ZrTi3Te4P2, sheet by PBE => work function 4.93 eV
tetragonal AuAg9In2 (P4/mmm, no. 123), Pb at the In position (Pb_In), sublattice concentration 1/4 by r2SCAN => lattice constant a 4.216 Å, lattice constant c 12.37 Å, mean distance from the doped site to its 12 nearest neighbours 3.014 Å, change in volume per atom 1.558 %
trigonal potassium fluorotitanate (K2TiF6) (P-3m1, no. 164), (10-10)-oriented surface, film thickness 10.1 Å by PBE => calculated smallest direct gap 4.854 eV
hexagonal TaMo3N4 (P-6m2, no. 187), C at the N position (C_N) (next to 3 Mo and 3 Ta), 6.25% C-doped by PBEsol => density of states within about 0.4 eV of the Fermi level 0.334 states/eV per atom
SnSi3Ge4 (Cm), Al substituting for Si (site 1 of 3), 1 in 12 by r²SCAN+SOC => density of states within about 0.4 eV of the Fermi level 0.101 states/eV per atom
orthorhombic Mg2ZnO3 (001) surface (Immm, no. 71), film thickness 9.1 Å by PBEsol0 => calculated band gap 3.51 eV
monoclinic CdSn2O3 (100) surface (C2/m, no. 12), film thickness 4.6 Å by vdW-DF-C09 (remark: doubtful: it includes the strain energy of another functional's geometry) => surface energy 0.86 J/m2
KCaCO3F (P-6m2), Ba substituting for K, 1 in 4 by r2SCAN => substitution energy 0.82 eV
Pt4SeS7, two-dimensional crystal by PBE (remark: doubtful) => ionization energy 6.32 eV
orthorhombic molybdenum digermanide (001) surface, film thickness 8.5 Å by LDA => work function 3.99 eV
InGa5As6 (Cm) by PBE => lattice constant a 7.148 Å, lattice constant b 12.38 Å, lattice constant c 7.149 Å, density 5.081 g/cm³, mean distance to the nearest neighbour 2.508 Å, β of the conventional cell 109.5 °
zinc-blende AlAs (F-43m), (110) surface, 8.1 Å film by PBE+D3(BJ) => calculated smallest direct gap 1.612 eV; vs lab value: bulk AlAs (zinc blende, F-43m): smallest direct gap 2.9 eV (photoresponse of surface barrier contact)
wurtzite magnesium sulphide (10-10) surface, film thickness 3.5 Å by r2SCAN => mean distance to the nearest neighbour 2.351 Å, distance between the film's outermost nuclei 1.544 Å, shortest distance between two atoms 2.351 Å
Zr2TiSe6, neutral Ti vacancy (V_Ti) in a sheet, 36-atom supercell by HSE06 => largest spin moment on one atom 0.000 μB
gamma-GaSe (R3m), sheet, 3 layers by HSE06@PBE => calculated band gap 1.92 eV; vs lab value: GaSe (R3m): band gap 3.5 eV (film, doped, 1 layer, 77 K, Scanning tunnelling spectroscopy)
Ti5MoN6 (C2/m), (100) surface, 13.4 Å film by PBEsol => work function 3.43 eV
tetragonal Ba4HfZrPb2O12 (I4/mmm, no. 139) by WC (remark: doubtful: it includes the strain energy of another functional's geometry) => formation energy -2.67 eV/atom
C15b MgCu4Sn, neutral interstitial N (N_i), 24-atom simulation cell, with respect to the elemental phases by PBEsol => formation energy 2.05 eV
monoclinic HfNbAl6 (010) surface (C2/m, no. 12), film thickness 9.7 Å by PET-MAD-S 1.6 (machine-learned potential) => surface energy 1.99 J/m2
orthorhombic GaAl4As5 (Imm2, no. 44) by PBE (remark: doubtful) => mean electron effective mass 0.33 m_e
monoclinic GeSi2O6 (C2, no. 5), Al at the Si position (Al_Si), sublattice concentration 1/8 by PBE => net spin moment of the cell 1 μB, largest spin moment on one atom 0.160 μB
Ni (Fm-3m), (110) surface, 6.2 Å film by PBE => mean distance to the nearest neighbour 2.402 Å, distance between the film's outermost nuclei 4.780 Å, shortest distance between two atoms 2.390 Å
trigonal MgCd2Te3 (11-20) surface (P3m1, no. 156), film thickness 7.0 Å by PBE => surface energy 0.26 J/m2
hexagonal close-packed strontium by PBEsol => density of states within about 0.2 eV of the Fermi level 1.367 states/eV per atom, mean Fermi velocity 2.519 10⁵ m/s
NiAs-type manganese(II) selenide, Au at the Mn position (Au_Mn), sublattice concentration 1/18 by PBE => net spin moment of the cell 4.011 μB, largest spin moment on one atom 4.085 μB
orthorhombic lithium magnesium nitride (LiMgN) (Pnma, no. 62), (001)-oriented surface, film thickness 5.0 Å by MACE-MPA-0 (machine-learned potential) => surface energy 1.68 J/m2
monoclinic Fe2NiC (Cc, no. 9) by PET-OMat-S (machine-learned potential) => volume 9.9 Å³/atom
In4TeSeS2, neutral In vacancy (next to 1 In, 1 S and 2 Te) in a sheet, 32-atom cell by PBE (remark: doubtful) => work function 5.49 eV
In7PAs6 (R3), Pb substituting for In (site 1 of 3), 1 in 14 by vdW-DF-cx (remark: doubtful) => net spin moment of the cell 0.258 μB, largest spin moment on one atom 0.024 μB
orthorhombic LaMnSi2 (001) surface (Cmcm, no. 63), film thickness 8.1 Å by PET-OMat-S (machine-learned potential) => surface energy 1.28 J/m2
hexagonal Ge5Si (P63mc, no. 186), neutral Ge vacancy (V_Ge) (site 5 of 5), 48-atom supercell by PBEsol (remark: doubtful) => net spin moment of the cell 0.222 μB, largest spin moment on one atom 0.043 μB
orthorhombic InGaTe2 (I222, no. 23) by LDA => highest zone-centre vibration of the computed cell 205.9 cm⁻¹